{"compound": "CdZn6Se7", "space_group": "R3m, No. 160", "system": "+1.5% biaxial strain in the (0001) plane", "method": "DD-RSH-CAM", "computed E_gap [eV]": 2.21}
{"compound": "UPtSn", "space_group": "P-62m, No. 189", "system": "+1% uniaxial strain along [1-100]", "method": "r²SCAN", "computed E_gap [eV]": 0.00}
{"compound": "Ca3Ni8In", "space_group": "R3m, No. 160", "system": "at 15 GPa", "method": "r²SCAN", "computed E_gap [eV]": 0.00}
{"compound": "Sc3CrN4", "space_group": "P2/c, No. 13", "method": "HSE", "computed E_gap [eV]": 1.65}
{"compound": "WMo3S4Se2Te2", "space_group": "P3m1", "system": "P3m1 order with 8% unlike pairs", "method": "mBEEF", "computed E_gap [eV]": 0.00}
{"compound": "K2WF6", "space_group": "P-62m, No. 189", "method": "HSE", "computed E_gap [eV]": 0.00}
{"compound": "SrAuSn2", "space_group": "Cmcm, No. 63", "system": "+2% uniaxial strain along [100]", "method": "r²SCAN", "computed E_gap [eV]": 0.00}
{"compound": "NbPt4SSe9", "space_group": "P3m1, No. 156", "method": "HSE", "computed E_gap [eV]": 0.00}
{"compound": "FeAu3F7", "space_group": "Cmmm, No. 65", "method": "TPSS", "computed E_gap [eV]": 0.00}
{"compound": "LiTaO3", "space_group": "R-3c, No. 167", "system": "+2.25% shear strain between [0001] and [1-100]", "experimental value": "unstrained LiTaO3 (R3c): band gap 4.7 eV", "method": "GW (G0W0@PBE)", "computed E_gap [eV]": 4.62}
{"compound": "AsSb", "space_group": "C2/m, No. 12", "experimental value": "AsSb (R3m): band gap 0 eV (metallic, no gap)", "method": "HSE", "computed E_gap [eV]": 0.00}
{"compound": "C14H4Br10", "space_group": "P-1, No. 2", "method": "r²SCAN+rVV10", "computed E_gap [eV]": 2.87}
{"compound": "TaCr2", "space_group": "Fd-3m, No. 227", "method": "MN12-SX", "computed E_gap [eV]": 0.00}
{"compound": "stannite-type Cu2ZnSiS4", "system": "-1.6% biaxial strain in the (110) plane", "experimental value": "unstrained Cu2ZnSiS4 (α, orthorhombic): band gap 3.04 eV", "method": "HSE", "computed E_gap [eV]": 2.53}
{"compound": "Cs4ZnCdSb2H2", "space_group": "Pm", "system": "+1% uniaxial strain along [001]", "method": "GLLB-SC", "computed E_gap [eV]": 2.46}
{"compound": "NbMo2CrN4", "space_group": "P3m1, No. 156", "system": "on the lattice of HfMo2CrN4", "method": "LDA", "computed E_gap [eV]": 0.00}